Simulation summary

| compound | space group | system | experimental value | method | remark | calculated band gap E_g [eV] |
|---|---|---|---|---|---|---|
| La2AsSe | C2/c, no. 15 | - | - | HSE06 hybrid DFT | - | 0.00 |
| Mg7In2(11-20) | P-31m, no. 162 | 8.3 Å film | - | PBEsol+D3(BJ) | - | 0.00 |
| ZrPd6Au2(100) | C2/m, no. 12 | 4.2 Å film | - | HISS | - | 0.00 |
| Hf2VN3(10-10) | P-3m1, no. 164 | 8.1 Å film | - | HSE12+SOC | doubtful | 0.00 |
| BaInTaO5 | - | (110) film, about 11 Å thick (on the ordered crystal's own axes), with Ra for the outermost Ba | - | HSE06 hybrid DFT | - | 4.10 |
| CaHgI2(11-20) | R-3m, no. 166 | 15.4 Å film | - | HSE06 hybrid DFT | - | 3.97 |
| BaZrN2(100) | P4/nmm, no. 129 | 10.3 Å film | bulk BaZrN2 (P4/nmm): band gap 1.97 eV (polycrystal, optical absorption edge) | HSE12s | - | 1.98 |
| CdZn3Se3Te(11-20) | P3m1, no. 156 | 4.1 Å film | - | HSE06 hybrid DFT | - | 3.48 |